DFT results

CaO10P2V2 in Fdd2
functional: Boltzmann equation in r2SCAN+U
remark: without scattering by spins
ratio of the best direction's lattice thermal conductivity to the worst's at 600 K by the Boltzmann equation in r2SCAN+U: 1.43
lattice thermal conductivity in its worst direction at 600 K by the Boltzmann equation in r2SCAN+U: 2.01 W/(m K)
mean lattice thermal conductivity in r2SCAN+U at 600 K: 2.30 W/(m K)

Hf3NSn in Cmcm
functional: r2SCAN
energy of formation: -1.01 eV per atom

α-CuGaO2
functional: derived from AMSET without the carriers' screening of phonons (r2SCAN's bands fitted to HSE06's, with spin-orbit coupling), and from the phonons' Boltzmann equation (r2SCAN)
peak figure of merit with electrons at 600 K for the lattice scaled from 300 K: 0.0172

Sr2MnO4 in I4/mmm, gap: G0W0, wavelength: 248, period: 100, width: 30, height: 150
functional: r2SCAN with the gap of VASP's G₀W₀@r2SCAN, with independent particles
film's refractive index n at 248 nm: 2.40
film's extinction coefficient k at 248 nm: 1.04

N8Sc5Zr3 in R-3m
functional: Meep, on r2SCAN
wire-grid extinction ratio at 365 nm: 8.5 dB
wire-grid transmittance at 365 nm: 79 %

GeMg2Se4 in Pnma
functional: phonons at Γ and the response to a field (r2SCAN+rVV10)
static permittivity, as AMSET was given it: 10.4
polar phonon's effective energy: 35 meV

O5S2Tb2Ti2 in I4/mmm
functional: HSE06
remark: 4f levels left out
theoretical least direct gap: 1.88 eV

Cu2InTb in Fm-3m
functional: r2SCAN+rVV10
width of the hyperbolic range of photon energy: 0.00 eV
chroma C*: 7
lightness L*: 75
redness a*: -5
yellowness b*: 4
least plasma energy over polarisations: 4.95 eV

Y2SiTe in R-3m
functional: r2SCAN
free path beyond which half of the heat is carried at 300 K by the Boltzmann equation in r2SCAN: 42.8 nm
share of the heat-carrying phonons' scattering that is by four-phonon collisions at 300 K by the Boltzmann equation in r2SCAN: 13.5 %
rise in the lattice thermal conductivity in r2SCAN at 300 K with one isotope of each element: 5.8 %

Al2CHf4N in P-3m1
functional: r2SCAN
energy of formation: -0.98 eV per atom

Pt2SiY in Pnma
functional: r2SCAN
shear modulus: 55 GPa
Young's modulus: 147 GPa

rock-salt ScN in Fm-3m
functional: first-order quasi-harmonic phonons in HSE06 (with r2SCAN's k-mesh correction)
volume at 300 K with vibrations by HSE06: 11.43 Å³ per atom
share of the positive part of the expansion at 300 K that modes with a negative Grüneisen parameter cancel, by HSE06: 0.00 %
experimental value: volume = 11.46 Å³/atom (diffraction)